Calculated properties

AgSc3Ru2Te3 [Imm2] was studied in r²SCAN, where its magnetic moment equals 0.00 μB per atom.
CNI [R3m, no. 160] was studied in r2SCAN+D4, where its volume equals 25.9 Å³ per atom.
Within r2SCAN+rVV10, B20 iron monosilicide (no spin) is found to have a computed least direct gap of 0.34 eV. When FeSi (cubic FeSi (B20), P213) is measured, the smallest direct gap is 0.07 eV (single crystal, 7 K, spectroscopic ellipsometry).
Within r²SCAN, V₅AlB₂ [I4/mcm, no. 140] is found to have a magnetic moment of 0.00 μB per atom.